Crystal  Space group  Case  Method  Remark  Result  experiment
In5GaAs6  P3m1  neutral In vacancy (site 1 of 5), 36-atom cell  r2SCAN  -  average outward movement of the atoms coordinating the defect site -0.320 Å; maximum change in position of a host atom 0.339 Å  -
B4As3P  P-43m  -  GFN1-xTB (tight binding)  -  mh* (harmonic average over directions) 0.207 m_0; shear modulus (VRH average) 129.8 GPa; Young's modulus E in the Hill approximation 305.1 GPa; highest phonon frequency at q = 0 for the cell used in the calculation 721.9 1/cm; BP–BAs mixing energy (F-43m endmembers as reference) 9.453 meV per atom; νH 0.175  -
CuC4N6  P42/mnm  -  HSE06  -  computed Eg 3.56 eV  -
orthorhombic TiNiSi  -  -  PBEsol+DMFT  -  largest screened d-shell local moment in the paramagnetic phase 0.087 Bohr magnetons; maximum instantaneous local moment of a d shell 1.624 Bohr magnetons; quasiparticle mass renormalisation 1.193  -
MgCd2STe2  Cm  (010) surface, film 6.6 angstroms in thickness  PBEsol  -  EA 3.69 eV  -
chalcopyrite MgSiP2  -  substitutional nickel impurity at the magnesium site, sublattice concentration 1/8  PBEsol  doubtful  computed largest energy gap near the Fermi level 0.453 eV  undoped MgSiP2 (chalcopyrite, I-42d): band gap 2.34 eV (UV-vis-NIR transmittance)
W5Mo3  P4/mmm  (110) surface, 11.1 Å film  HSE06  -  computed Eg 0.00 eV  -
Ir4PtAl5  P4/mmm  -  r2SCAN  -  ΔEf -1.02 eV/atom  -